crystal & symmetry & system & theory & remark & result & observed \\
\hline
Sr$_2$TiSnO$_6$ & Fm$\bar{3}$m, #225 & - & SevenNet-l3i5 (machine-learned potential) & - & ΔH$_f$ -2.67 eV/atom & - \\
CaNiGa2 & Cmcm & - & SevenNet-l3i5 (machine-learned potential) & - & mean atomic volume 18.3 Å³/atom & volume 18.29 Å³/atom (293 K, diffraction) \\
Hf$_2$CoSi$_2$ & C2/m, #12 & - & PET-OMat-S (machine-learned potential) & without LO-TO splitting & highest Γ-point phonon frequency 421 cm-1 & - \\
HfZr$_5$GaSb$_2$ & Amm2, #38 & - & PET-MAD-S 1.6 (machine-learned potential) & - & compression modulus 105 GPa & - \\
Cu$_3$GeO$_4$ & Pmn2$_1$, #31 & (110)-oriented surface, d$_{slab}$ = 8.3 Å & DFT (PBEsol) & doubtful: the average over energy may be far from the value at the Fermi level itself, and can even change the other way & electronic DOS in a window of about ±0.2 eV centered on the Fermi energy 0.369 states/eV per atom & - \\
ordered ScTa$_{0.5}$Nb$_{0.5}$O$_4$ & Immm, #71 & - & WC & doubtful: it includes the strain energy of another functional's geometry & ΔH$_f$ -3.15 eV/atom & - \\
Pd$_8$Au$_3$ & C2/m, #12 & - & hybrid DFT (HSE06) & - & electronic DOS in a window of about ±0.4 eV centered on the Fermi energy 1.015 states/eV per atom & - \\
NbPd$_2$Al$_3$ & P4/mmm, #123 & - & r2SCAN+SOC & - & electronic DOS in a window of about ±0.2 eV centered on the Fermi energy 0.302 states/eV per atom & - \\
CaAgSb & Pnma, #62 & (010)-oriented surface, d$_{slab}$ = 4.6 Å & HSE12 & - & computed minimum vertical band gap 1.184 eV & - \\
Cs$_3$CoH$_6$ & Fm$\bar{3}$m, #225 & - & hybrid DFT (HSE06) & - & lattice parameter along the a axis 8.948 Å; theoretical density 4.298 g/cm3; average nearest-neighbor distance ⟨d$_{NN}$⟩ 2.038 Å; smallest interatomic separation 1.573 Å & - \\
MnPd$_2$Ga & I4/mmm, #139 & (100)-oriented surface, d$_{slab}$ = 7.9 Å & DFT (r2SCAN) & doubtful & spin polarisation near the Fermi level -14.59 % & - \\
Fr4TlBr5 & I4 & (100) surface, 11.3 Å film & DFT (r2SCAN) & - & E$_{vac}$ − E$_{VBM}$ 5.52 eV & - \\
CuBiO$_3$ & P2$_1$/c, #14 & (001)-oriented surface, d$_{slab}$ = 12.6 Å & hybrid DFT (HSE06) & - & computed bandgap 1.87 eV & - \\
HfTeSe$_4$ & P2/m, #10 & - & rVV10 & - & direction-averaged hole mass m$_h$ (harmonic mean) 0.240 m_e & - \\
In4P3As & P3m1 & (11-20) surface, 6.3 Å film & PET-MAD-S 1.6 (machine-learned potential) & - & surface energy 0.66 J/m2 & - \\
trirutile NiTa$_2$O$_6$ & - & (001)-oriented surface, d$_{slab}$ = 13.5 Å & DFT (r2SCAN) & - & net magnetization 0.22 μB per atom & - \\
Pd$_2$ZnIn & Fm$\bar{3}$m, #225 & (110)-oriented surface, d$_{slab}$ = 4.4 Å & r2SCAN+D3(BJ) & - & electronic DOS in a window of about ±0.2 eV centered on the Fermi energy 0.421 states/eV per atom & - \\
rammelsbergite (NiAs$_2$) & - & (100)-oriented surface, d$_{slab}$ = 4.7 Å & DFT (r2SCAN) & - & E$_{vac}$ − E$_F$ 4.93 eV & - \\
ordered Sn$_{0.75}$Ge$_{0.25}$S$_{0.75}$Se$_{1.25}$ & P3m1, #156 & neutral vacancy on the Se sublattice (site 2 of 5), 48-atom supercell & r2SCAN+rVV10 & - & computed HOMO-LUMO energy gap ΔE$_{HL}$ 0.000 eV & - \\
Mg$_5$VRh$_6$ & Cmmm, #65 & (010)-oriented surface, d$_{slab}$ = 6.5 Å & PET-MAD-S 1.6 (machine-learned potential) & - & surface energy 1.68 J/m2 & - \\
Ba$_3$Lu$_4$O$_9$ & R3, #146 & - & DFT (PBEsol) & - & mean atomic volume 15.9 Å³/atom & volume 16.24 Å³/atom (diffraction) \\
Ag$_3$Cu$_2$ & P4mm, #99 & - & DFT (LDA) & - & electronic DOS in a window of about ±0.2 eV centered on the Fermi energy 0.299 states/eV per atom & - \\
Cr$_3$W$_3$B$_8$ & P$\bar{1}$, #2 & - & MACE-MPA-0 (machine-learned potential) & - & ΔH$_f$ -0.36 eV/atom & - \\
palmierite-type Sr$_3$V$_2$O$_8$ & - & Na substitutional on Sr (10-fold site), substituted fraction x = 1/6 & r2SCAN+D3(BJ)-ATM & - & total spin moment per cell 1 Bohr magnetons; largest local spin magnetic moment μ$_{spin}$ 0.164 Bohr magnetons & - \\
SiSTe & P21/c & - & r2SCAN+D3(BJ) & - & direction-averaged hole mass m$_h$ (harmonic mean) 1.429 m_e & - \\
Sr$_3$Mg$_2$ & P4/mmm, #123 & (101)-oriented surface, d$_{slab}$ = 12.3 Å & r2SCAN+SOC & - & E$_{vac}$ − E$_F$ 2.84 eV & - \\
AgCu$_4$ & P4/nmm, #129 & (101)-oriented surface, d$_{slab}$ = 10.7 Å & DFT (r2SCAN) & doubtful: this method may have relaxed the cell to another structure than the given one & electronic DOS in a window of about ±0.2 eV centered on the Fermi energy 0.290 states/eV per atom & - \\
olivine-type CoPO$_4$ & - & Mg substitutional on Co, substituted fraction x = 1/8 & DFT (r2SCAN) & not the ground state & total spin moment per cell 29 Bohr magnetons; largest local spin magnetic moment μ$_{spin}$ 3.089 Bohr magnetons & - \\
Ta$_4$ZnGaC$_2$ & P$\bar{6}$m2, #187 & - & hybrid DFT (HSE06) & - & electronic DOS in a window of about ±0.2 eV centered on the Fermi energy 0.291 states/eV per atom & - \\
Al$_4$Hf$_2$NbC$_6$ & R$\bar{3}$m, #166 & Zr substitutional on Hf, substituted fraction x = 1/8 & DFT (r2SCAN) & - & lattice parameter along the a axis 3.291 Å; length of lattice vector c 48.61 Å; average distance from the dopant site to its 6 nearest neighbors 2.348 Å; volume change per atom 0.191 % & - \\
AuAlS$_2$ & P4$_2$/m, #84 & - & DFT (PBEsol) & - & direction-averaged hole mass m$_h$ (harmonic mean) 0.749 m_e; G$_{Hill}$ 7.75 GPa; Hill-averaged Young's modulus 19.25 GPa; elastic stiffness c11 15.08 GPa; elastic stiffness c12 3.05 GPa & - \\
CoNi$_2$Zn & R$\bar{3}$m, #166 & (10$\bar{1}$0)-oriented surface, d$_{slab}$ = 5.1 Å & hybrid DFT (HSE06) & - & net magnetization 0.89 μB per atom & - \\